formula  symmetry  functional  volume per atom [Å³ per atom]  experiment
C5H2Cl3N  No. 14  r²SCAN+rVV10  14.4  volume 15.49 Å³/atom (298 K, diffraction)